Simulation summary

Calculations on MoWO6 (P4mm) (-2.4% uniaxial strain along [110]) with GLLB-SC (remark: doubtful: the cells may differ in a second way, such as a distortion that only some of them made, so their differences needn't come from the stated change) yield an electron effective mass of 0.38 electron masses.
With r²SCAN, we obtain for In2Al8P5Sb5 (Cm) (+1.5% [010] uniaxial strain) an electron effective mass of 0.41 electron masses.
Calculations on Zr3SiO8 (Immm) (lattice fixed to that of Sn3SiO8) with PBEsol yield an electron effective mass of 1.21 electron masses.
Calculations on defect chalcopyrite CdGa2Se4 (-1% equibiaxial strain in (110)) with r²SCAN yield an electron effective mass of 0.17 electron masses. In the lab, unstrained CdGa2Se4 (I-4) shows an electron mass of 0.14 m_e (single crystal, 13 K, analysis of measured exciton spectra).
With GLLB-SC, we obtain for As2S3 (P-1) (-2.25% uniaxial strain along [100]) an electron effective mass of 0.78 electron masses.
Calculations on SiO2 (P6222) (+2.4% biaxial strain in the (0001) plane) with LDA yield an electron effective mass of 0.70 electron masses. Experiment gives SiO2 (amorphous) an electron mass of 0.5 m_e (film, tunnelling effective mass, thermally grown thin oxide, Fowler-Nordheim tunnelling).
Calculations on Pb2SO5 (C2/m) with r2SCAN+rVV10 yield an electron effective mass of 0.59 electron masses.
Calculations on ordered In0.5Ga0.5N (P3m1) (lattice fixed to that of InScN2) with r²SCAN yield an electron effective mass of 0.04 electron masses.
With PBEsol, we obtain for RbLiTaNbO6 (R3m) an electron effective mass of 0.79 electron masses.
Calculations on BaSrTi2O6 (Amm2) with r²SCAN yield an electron effective mass of 0.68 electron masses.
Calculations on zinc-blende AlAs (+0.5% equibiaxial strain in (001)) with WC (remark: doubtful: the result may have an error that comes from the set-up or the analysis) yield an electron effective mass of 0.32 electron masses. Measurements on unstrained AlAs (F-43m) find an electron mass of 0.71 m_e (low temperature).
With PBEsol, we obtain for ordered Ga0.5Al0.5N (Pmc2_1) an electron effective mass of 0.24 electron masses.
With PBE, we obtain for a sheet of InS (+1.5% uniaxial strain in its plane, at right angles to a shortest lattice vector, other dimensions held) an electron effective mass of 0.24 electron masses.
With RPBE, we obtain for PbAl2TiO6 (I-42m) an electron effective mass of 1.64 electron masses.
Calculations on ordered Hf0.2Zr0.8O2 (I4/m) (-0.75% equibiaxial strain in (001)) with LDA yield an electron effective mass of 0.74 electron masses.
With GFN1-xTB (tight binding), we obtain for rutile TiO2 (+1.5% shear, axes [100] and [001]) an electron effective mass of 1.15 electron masses. In experiments on unstrained TiO2 (anatase, I41/amd), the electron mass is 1 m_e (single crystal).